{"formula": "chalcopyrite InLiTe2", "case": "(110)-plane biaxial strain: +0.8%", "xc": "DFT (PBEsol)", "total energy per atom referenced to zero strain [meV per atom]": 0.571, "⟨σ∥⟩ (tension positive) [GPa]": 0.354}
{"formula": "Al2PdIr2FeTi2", "sg": "P-4m2, no. 115", "case": "(001)-plane biaxial strain: -1%", "xc": "DFT (r2SCAN)", "minimum optical phonon frequency ω_min at the Γ point (imaginary modes negative) [cm⁻¹]": 110.9}
{"formula": "Nb2Si", "sg": "I4/mcm, no. 140", "xc": "hybrid DFT (HSE06)", "minimum optical phonon frequency ω_min at the Γ point (imaginary modes negative) [cm⁻¹]": 139.2}
{"formula": "MgTe", "sg": "Pmmn", "xc": "DFT (r2SCAN)", "minimum optical phonon frequency ω_min at the Γ point (imaginary modes negative) [cm⁻¹]": 29.87, "Tr(κL)/3 at 300 K [W/mK]": 3.578, "directionally averaged lattice thermal conductivity at 300 K without isotope scattering [W/mK]": 3.675}
{"formula": "Co2CsP2", "sg": "I4/mmm, no. 139", "case": "uniaxial strain ε = +0.8% along [001]", "xc": "hybrid DFT (HSE06)", "minimum optical phonon frequency ω_min at the Γ point (imaginary modes negative) [cm⁻¹]": 70.52}
{"formula": "Ga2CdZr", "sg": "P4/mmm, no. 123", "xc": "PET-OMat-S (machine-learned potential)", "average volume per atom [A^3/atom]": 18.7}
{"formula": "Ag3BiSe4", "sg": "C2/m", "xc": "HSEsol", "average volume per atom [A^3/atom]": 22.4}
{"formula": "Hg3ZnSe4", "sg": "Amm2, no. 38", "xc": "PET-MAD-S 1.6 (machine-learned potential)", "remark": "without LO-TO splitting", "ω_max(Γ) [cm⁻¹]": 188}
{"formula": "AgAlO2", "sg": "Pna21", "case": "+2.4% shear strain between [001] and [010]", "xc": "hybrid DFT (HSE06)", "calculated band gap Eg [eV]": 2.39, "observed": "unstrained AgAlO2 (Pna21): band gap 2.95 eV (powder)"}
{"formula": "L12 AlPt3", "case": "uniaxial strain ∥ [111]: -2.25%, transverse dimensions constant", "xc": "DFT (r2SCAN)", "minimum optical phonon frequency ω_min at the Γ point (imaginary modes negative) [cm⁻¹]": 101.2}
{"formula": "half-Heusler PtMgSb", "xc": "HSE12", "remark": "without LO-TO splitting", "ω_max(Γ) [cm⁻¹]": 243}
{"formula": "CuScSe2", "sg": "R-3m, no. 166", "xc": "PET-OMat-S (machine-learned potential)", "remark": "without LO-TO splitting", "ω_max(Γ) [cm⁻¹]": 315}
{"formula": "InGa3P2Bi2", "sg": "Pm, no. 6", "xc": "hybrid DFT (HSE06)", "remark": "without LO-TO splitting", "ω_max(Γ) [cm⁻¹]": 327}
{"formula": "Li2MgGeSeS3", "sg": "P1", "xc": "DFT (PBEsol)", "average high-frequency dielectric constant": 4.793, "direction-averaged n(0)": 2.189}
{"formula": "SnPd2La2As", "sg": "P-6m2, no. 187", "xc": "hybrid DFT (HSE06)", "mean density of states in a window of roughly ±0.2 eV centred on EF [states/eV per atom]": 0.412}
{"formula": "MoTaN", "sg": "P4/nmm", "case": "on the lattice of ZrTaN", "xc": "hybrid DFT (HSE06)", "mean density of states in a window of roughly ±0.2 eV centred on EF [states/eV per atom]": 0.450}
{"formula": "Ba2C2Te", "sg": "C2/m", "xc": "hybrid DFT (HSE06)", "polycrystalline transverse sound velocity [km/s]": 1.519, "θD^el [K]": 161.6}
{"formula": "Mo4S3SeTe4", "sg": "P3m1, no. 156", "case": "+1.6% equibiaxial strain in (0001), other strain components zero", "xc": "r2SCAN+rVV10", "nearest-neighbor distance averaged over all atoms [angstrom]": 2.591, "shortest bond length from S to its first coordination sphere [angstrom]": 2.461, "maximum first-shell bond length around sulfur [angstrom]": 2.468}
{"formula": "Cu4CdCaO6", "sg": "Pmm2, no. 25", "case": "(100)-plane biaxial strain: +3%", "xc": "DFT (r2SCAN)", "mean density of states in a window of roughly ±0.4 eV centred on EF [states/eV per atom]": 0.293, "total energy per atom referenced to zero strain [meV per atom]": 7.252, "⟨σ∥⟩ (tension positive) [GPa]": 3.183}
{"formula": "Mg4STe2Se", "sg": "Pm, no. 6", "xc": "r2SCAN+rVV10", "energy relative to the composition-weighted average of Mg4STe3 and Mg4SSe3 in their Amm2 forms [meV per atom]": 18.09}
{"formula": "Ir2TaSc", "sg": "Pm, no. 6", "xc": "DFT (r2SCAN)", "average volume per atom [A^3/atom]": 16.4}
{"formula": "RuWVTa", "sg": "P4mm, no. 99", "xc": "DFT (PBEsol)", "mean density of states in a window of roughly ±0.2 eV centred on EF [states/eV per atom]": 0.521, "average Fermi velocity [10⁵ m/s]": 3.335, "polycrystalline shear modulus in the Voigt-Reuss-Hill approximation [GPa]": 108.0, "E_Hill [GPa]": 285.6, "elastic tensor component C11 [GPa]": 448.0, "elastic tensor component C12 [GPa]": 181.0}
{"formula": "Ga2AlInTeSe3", "sg": "Cm, no. 8", "xc": "PET-OMat-S+D3(BJ) (machine-learned potential)", "polycrystalline shear modulus in the Voigt-Reuss-Hill approximation [GPa]": 12.92, "E_Hill [GPa]": 32.76, "maximum zone-centre vibrational frequency of the computational cell [cm⁻¹]": 366.9, "energy relative to the composition-weighted average of InGa3TeSe3 and InAl3TeSe3 in their Cm forms [meV per atom]": -3.744, "νH": 0.268}
{"formula": "Sc3SiTe2", "sg": "Immm, no. 71", "xc": "PET-OMAD-S (machine-learned potential)", "remark": "without LO-TO splitting", "ω_max(Γ) [cm⁻¹]": 346}